[r2SCAN meta-GGA] CuV2S4 (space group Fd-3m, #227): spin moment of Cu = 0.12 μB, spin moment of V = 1.47 μB
[QSGW] Tl2Te3 (space group Cc), on the r2SCAN+rVV10 structure: calculated least direct gap = 1.25 eV; vs expt.: Tl2Te3 (C2/c): band gap 0.7 eV
[PET-OMat (a learned potential that was trained on PBE), at its own relaxed structure and not DFT's] orthorhombic platinum monosilicide: volume = 15.3 Å³ per atom; vs expt.: volume 14.79 Å³/atom (diffraction)
[HSE06 hybrid DFT] orthorhombic I (space group Cmce): lattice constant a = 8.435 Å, lattice constant b = 4.696 Å, lattice constant c = 9.916 Å; vs expt.: a = 4.78, c = 9.77 Å (on the paper's own axes)